Calculations on Sr2ZrGeO6 in Fm-3m with MACE-MPA-0 (machine-learned potential) yield a formation energy from the elements of -2.91 eV per atom.

With GGA-PBE, we obtain for B20 ruthenium monosilicide (+0.75% isotropic strain within the (110) plane) a cell volume per atom of 13.4 Å3/atom.

With r2SCAN meta-GGA, we obtain for NaInTe2 in I4/mcm, No. 140 (under an applied pressure of 0.5 GPa) a cell volume per atom of 31.1 Å3/atom. Experimentally, NaInTe2 (I4/mcm) at ambient pressure has a volume of 31.53 Å³/atom (diffraction).

With GGA-PBEsol, we obtain for bismuth antimonate in Cmmm, No. 65 a lowest zone-centre optic mode frequency (negative when imaginary) of 65.95 cm⁻¹, a mean high-frequency relative permittivity of 6.422 and a n_avg (long-wavelength limit, mean over directions) of 2.534.

Calculations on MgBi in P-6m2, No. 187 (+2% isotropic strain within the (0001) plane) with GGA-PBEsol (remark: doubtful) yield a (0001) out-of-plane strain of -3.407 %.

With GGA-PBE, we obtain for ScInN2 in P3m1, No. 156 (-3% biaxial strain in (0001), no Poisson relaxation) a calculated Eg of 1.54 eV.

With PBE+D3(BJ), we obtain for ReSSe in P-1 (-1% biaxial strain in the (001) plane) a cell volume per atom of 18.8 Å3/atom.

With HSE06@PBE, we obtain for 1T-hafnium(IV) sulfide in P-3m1, No. 164 a calculated minimum direct band gap of 2.785 eV.

With PW91, we obtain for dicesium sulfide in P6_3/mmc, No. 194 a calculated Eg of 2.17 eV.

With HSE06@PBE, we obtain for Ga2SeS in Pmn2_1, No. 31 a calculated minimum direct band gap of 2.563 eV.

With rSCAN, we obtain for fluorite-type SnO2 in Fm-3m a cell volume per atom of 10.7 Å3/atom. In experiments on SnO2 (P42/mnm), the volume is 11.92 Å³/atom (diffraction).

With optB86b-vdW, we obtain for ferroelectric orthorhombic zirconium(IV) oxide a calculated minimum direct band gap of 4.024 eV. In experiments on ZrO2 (monoclinic, P21/c), the smallest direct gap is 5.3 eV (electron energy loss spectroscopy).

Calculations on aluminum orthotantalate in C2/m, No. 12 (-3% isotropic strain within the (001) plane) with HSE06@PBE yield a calculated minimum direct band gap of 6.375 eV.

Calculations on rock-salt boron nitride with rev-vdW-DF2 yield a cell volume per atom of 5.4 Å3/atom. When BN (F-43m) is measured, the volume is 5.91 Å³/atom (diffraction).

Calculations on sidorenkite (Na3MnCPO7) (+1% uniaxial strain parallel to [001]) with GGA-PBEsol yield a distance from P to its farthest first-shell neighbor of 1.561 angstrom and a ⟨ε⊥⟩ of -0.363 %.

With r2SCAN meta-GGA, we obtain for CaBAs in C2/m (-2.4% biaxial strain in the (001) plane) a cell parameter a of 8.170 angstrom, a unit-cell parameter b of 3.522 angstrom, a lattice parameter c of 9.335 angstrom, a crystal density of 3.286 g/cm³, an average nearest-neighbor distance of 2.225 angstrom and a minimum distance from As to its nearest neighbors of 2.437 angstrom.